Computed values

formula	symmetry	system	functional	theoretical band gap [eV]	lab value
CdZnSSe	P63mc	on the lattice of MgZnSSe	M05-2X	4.80	Cd0.5Zn0.5S0.5Se0.5 (wurtzite, P63mc): band gap = 2.43 eV (film, 300 K, optical transmission)
Ti-Co-Al compound TiCoAl	I4mm	uniaxially strained by -1.5% along [001], zero transverse strain	r²SCAN+rVV10	0.00	-
Ba2MgF6	I4/mmm	+1.5% biaxial strain in the (001) plane, other dimensions held	HSE06	9.03	-
TlAlPAs	P-4m2	-	MN12-SX	0.87	-